{"formula": "Ni3CoFe", "sg": "P4/mmm, #123", "xc": "r²SCAN", "density [g/cm³]": 8.93, "energy above competing phases [meV/atom]": 23, "cohesive energy [eV/atom]": 4.75, "states at Fermi level [per eV per atom]": 0.55}
{"formula": "beta-AlGaO3", "xc": "HSE", "theoretical band gap [eV]": 5.14, "experiment": "AlGaO3 (alloy, R-3c): band gap = 6.45 eV (film, XPS energy-loss onset)"}